Computed values

formula & symmetry & system & theory & remark & result \\
\hline
WZnSr₂O₆ & P2₁/c & ion: Mn2+ & a hybrid's calculation of manganese's light (HSE06 ΔSCF on r2SCAN+U's structure, scaled to measurement) & relaxed in a mixed state, so perhaps too high & energy of Mn²⁺'s emission 1.44 eV \\
CdBe3Te4 & Pmn21 & - & r2SCAN+rVV10 & - & shear modulus 31 GPa; Young's modulus 79 GPa \\
DyPaO4 & P42/mmc & - & HSE & 4f levels left out & calculated band gap 4.27 eV \\
TaTiZrLiC₂S₂ & R3̄m & - & r²SCAN & - & formation energy -1.29 eV/atom \\